Crystal & Symmetry & System & Theory & Result & experiment \\
\hline
InGaN₂ & R-3m, #166 & - & GW (G₀W₀@HSE06) & calculated smallest direct gap 1.743 eV & In0.5Ga0.5N (alloy, wurtzite, P63mc): band gap 1.75 eV (film, 295 K, optical absorption) \\
hexagonal SrNiO₃ & P6₃/mmc, #194 & +1.5% uniaxial strain along [1-100] & hybrid DFT (HSE06) & calculated smallest direct gap 3.302 eV; directionally averaged hole effective mass (harmonic mean) 2.380 mₑ; energy relative to the unstrained structure 1.316 meV atom⁻¹; uniaxial normal stress (compression negative) 2.337 GPa & - \\
C2H9N4Se4P & Cc & - & HSE06+D3(BJ) & calculated smallest direct gap 3.247 eV; directionally averaged hole effective mass (harmonic mean) 2.390 mₑ & - \\
C₂₆H₁₇I₂NO₄ & P-1, #2 & - & DD-r²SCANH & calculated smallest direct gap 5.220 eV & - \\